Calculated properties

Task: estimate the HSEsol result for Be8Si8Sb15Te [C2].
Answer: volume 23.9 Å³/atom

Task: estimate the r2SCAN result for Th4Ni2InGe4 [C2/m].
Answer: volume 21.9 Å³/atom

Task: estimate the r2SCANh result for Bi7GaSi8O28 [C2].
Answer: volume 13.1 Å³/atom

Q: What does r2SCAN give for HoPt2Si [Pnma]?
A: The volume is 17.2 Å³/atom.

Task: estimate the r2SCAN+rVV10 result for KPbBi [Imm2].
Answer: volume 35.6 Å³/atom

Q: What does r2SCAN give for Cr3MnAl2 [P4mm] (NSP calculation)?
A: The volume is 12.1 Å³/atom.

Task: estimate the r2SCAN result for CuPt2S4 [P2/m].
Answer: volume 17.9 Å³/atom

Q: What does r2SCAN+U give for Sr7Cu8InO16 [I-4m2]?
A: The volume is 13.0 Å³/atom.

Q: What does HSE06 give for La7Ta8SbO8N16 [P1]?
A: The volume is 13.2 Å³/atom.

Task: estimate the r2SCAN+rVV10 result for Sc2CuAl [P4/mmm].
Answer: volume 18.1 Å³/atom

Task: estimate the r2SCAN result for α-cobalt [P63/mmc] (NSP calculation).
Answer: volume 9.9 Å³/atom
Experimentally, Co (P63/mmc) has a volume of 11.08 Å³/atom (diffraction).

Q: What does HSE06 give for GdV2O4 [Imma]?
A: The volume is 11.5 Å³/atom.

Task: estimate the r2SCAN result for ZnSc4N3 [P63/mmc].
Answer: volume 13.6 Å³/atom

Task: estimate the r2SCAN result for Gd2WO6 [P212121].
Answer: volume 13.4 Å³/atom

Task: estimate the r2SCAN result for zircon-type scandium vanadate [I41/amd].
Answer: volume 11.7 Å³/atom
As measured, it has a volume of 11.79 Å³/atom (296 K, diffraction).

Q: What does r2SCANh give for Zn12WMo11O48 [C2]?
A: The volume is 10.8 Å³/atom.

Task: estimate the r2SCAN result for Heusler Pd2HfSn [Fm-3m].
Answer: volume 17.6 Å³/atom

Q: What does r2SCAN+rVV10 give for In4Se3S2 [C2/m]?
A: The volume is 24.3 Å³/atom.

Task: estimate the r2SCAN+rVV10 result for La2Ni2Te [P63/mmc].
Answer: volume 24.7 Å³/atom

Q: What does r2SCAN+rVV10 give for SnP2O6 [Pbca]?
A: The volume is 15.0 Å³/atom.

Q: What does r2SCAN give for sinoite (disilicon dinitride oxide)?
A: The volume is 11.8 Å³/atom.
When it is measured, the volume is 11.76 Å³/atom (diffraction).

Task: estimate the HSE06 result for Ca8Mn8VSi7O32 [Cm].
Answer: volume 12.9 Å³/atom

Q: What does r2SCAN give for Ta13Sn3 [Amm2]?
A: The volume is 18.7 Å³/atom.

Task: estimate the r2SCAN result for Cu2Al2TeS3 [C2].
Answer: volume 20.3 Å³/atom

Task: estimate the r2SCAN result for Pd15MoSe32 [P-1].
Answer: volume 20.9 Å³/atom

Q: What does r2SCAN give for Hf2CuN [Cmcm]?
A: The volume is 14.4 Å³/atom.

Q: What does r2SCAN give for Sc6IrTe2 [P-62m]?
A: The volume is 22.1 Å³/atom.

Task: estimate the r2SCAN result for K2HgGeTe4 [I-42m].
Answer: volume 34.0 Å³/atom

Q: What does r2SCAN give for LiMgN [Pnma]?
A: The volume is 10.3 Å³/atom.

Q: What does r2SCAN give for NaBaMn4As4 [P4/mmm]?
A: The volume is 21.6 Å³/atom.

Task: estimate the r2SCAN+rVV10 result for TlScZrSe5 [Cmcm].
Answer: volume 25.2 Å³/atom

Q: What does r2SCAN give for ZrFeAl [Amm2]?
A: The volume is 16.2 Å³/atom.